DFT results

| compound | symmetry | functional | remark | static k value | expt. |
|---|---|---|---|---|---|
| TmFeO3 | Pnma | r2SCAN+D4, with HSE06's ε∞ | - | 27.9 | - |
| perovskite KZnF3 | Pm-3m | r2SCAN+D4 | - | 8.2 | static permittivity 8.6 (single crystal, infrared reflectivity at room temperature) |
| bismuthinite (Bi2S3) | Pnma | hybrid DFT (HSE06) | - | 59.1 | static permittivity 100 (single crystal) |
| Y3Ga5O12 | Ia-3d | r2SCAN0 | - | 11.6 | static permittivity 11.56 (ceramic, sintered at 1500 C) |
| cubic BaZrO3 | Pm-3m | DFT (r2SCAN) | - | 54.3 | static permittivity 43 (perovskite, 298 K) |
| Dy3Ga5O12 garnet | - | PBE0 | - | 12.6 | static permittivity 12.36 (two-terminal capacitance at 1 MHz) |
| orthorhombic GeS | Pnma | PBE+D3 | D3 may have made this false | 21.9 | static permittivity 25.1 (along c) |
| AlSb | F-43m | HSE06+D3 | - | 10.9 | static permittivity 12.04 |